delafossite YCuO2 (R-3m), Zn substituting for Cu, 1 in 7 by GGA-PBE -> total magnetization of the cell 0.925 μB, highest spin magnetic moment among all atomic sites 0.159 μB
Sn2Pt2Se7S, sheet by r²SCAN -> calculated bandgap 1.0 eV
tetragonal VAlO₄(100) slab (I4̄m2, No. 119), slab thickness = 3.7 Å by GGA-PBE -> calculated bandgap 2.8 eV
TiO₂, (001)-oriented slab, thickness ≈ 9 Å by GGA-PBEsol -> unit-cell edge length a 3.716 Å, lattice parameter b 5.906 Å, mean distance to the closest neighbouring atom 1.839 Å, thickness between the outermost atoms 7.750 Å
monoclinic Sn₃Cu₂Ag₁₀Sb (Pm, No. 6), Sb_Sn (q = 0) (site 3 of 3), 32-atom cell, μi = μi(pure element) by GGA-PBEsol -> formation enthalpy 0.3 eV
Fe2Te3Se (Pm) by r²SCAN -> average nearest-neighbor distance around Te (CN = 3) 2.533 Å, average nearest-neighbor distance around Se (CN = 3) 2.478 Å
trigonal SbI₃, 2D sheet, 1-layer slab by PBE+D3(BJ) -> calculated bandgap 2.2 eV [observed: bulk SbI3 (R-3): band gap 2.3 eV]
BC₁₇, 2D sheet by RPBE (remark: doubtful: the moment doesn't fit the electron count, so bands are partly filled on this k-mesh) -> highest spin magnetic moment among all atomic sites 0.030 μB
A15 GaNb₃, In_Ga, sublattice concentration 1/8 by GGA-PBEsol -> unit-cell edge length a 5.135 Å, average of the 12 shortest interatomic distances from the doping site 2.934 Å, ΔV_atom/V_atom 1.127 %
epsilon-Ti2N (P42/mnm), (100) surface, 12.4 Å film by WC (remark: doubtful: it includes the strain energy of another functional's geometry) -> surface energy 3.1 J m-2
SrPd2AsP (I4mm), neutral P vacancy, 25-atom cell, from the pure elements by GGA-PBEsol -> formation enthalpy 1.9 eV
monoclinic Si₂CGe(010) slab (Cm, No. 8), slab thickness = 6.8 Å by RPBE (remark: doubtful: it includes the strain energy of another functional's geometry) -> surface energy 0.9 J m-2
monoclinic AlGaAs₂(100) slab (C2, No. 5), slab thickness = 20.3 Å by PBE0@PBE -> EA 3.6 eV
tetragonal TiHf₃O₈ (I4̄2m, No. 121), Fᵢ (q = 0), 24-site supercell by GGA-PBEsol -> calculated largest eigenvalue gap in the neighborhood of the Fermi level 1.954 eV, calculated energy of the lowest unoccupied state relative to the highest occupied state 0.974 eV
Li8S3O (Pm-3m) by GGA-PBEsol -> total (electronic + ionic) dielectric constant 10
antifluorite Rb₂S by GGA-PBE -> V/N 40 Å³ per atom [observed: volume 37.31 Å³/atom (diffraction)]